Computed values

crystal; space group; case; theory; remark; atomic volume [A^3/atom]; expt.
In-Cd compound In4Cd3; R-3m; at 3 GPa; DFT (PBEsol); -; 23; -
lutetium oxide Lu3O; P6_3/mcm; -1.6% biaxial strain in the (10-10) plane; DFT (r2SCAN); -; 21; -
GeSi5; P2/c; -; DFT (r2SCAN); -; 21; -
PbHgS2; P3m1; at 2 GPa; SevenNet-l3i5 (machine-learned potential); -; 30; -
ruthenium arsenide RuAs4; C222_1; -; DFT (LDA); -; 18; -
magnesium cadmium zinc sulfide MgCd6ZnS8; P-42m; at 2 GPa; DFT (r2SCAN); -; 24; -
Li2TlAsI6; R-3; -; DFT (r2SCAN); -; 38; -
VRh; Pmma; -; DFT (r2SCAN); -; 13; VRh (P4/mmm): volume 13.58 Å³/atom (diffraction)
Cs2KCoC6N6; Fm-3m; -; hybrid DFT (HSE06); -; 24; -
Ga3B2SbN3As3; P31m; at 3 GPa; DFT (r2SCAN); -; 15; -
magnesium copper scandium sulfide Mg2CuScS4; Fmm2; -; DFT (r2SCAN); -; 22; -
CdMn3Se2Te2; R3m; -; PET-OMat-S (machine-learned potential); not the ground state; 30; -
Fe-Co-Tl compound Fe4CoTl5; P4/mmm; -; SevenNet-l3i5 (machine-learned potential); -; 17; -
KGeP; P6_3mc; -; DFT (PBEsol); -; 25; -
Pt2Ni9Ge; I4/mmm; I4/mmm order with 67% unlike pairs; SevenNet-l3i5 (machine-learned potential); -; 12; -
MgCdSeTe; R3m; -2% biaxial strain in the (10-10) plane; PET-MAD-S 1.6 (machine-learned potential); -; 30; -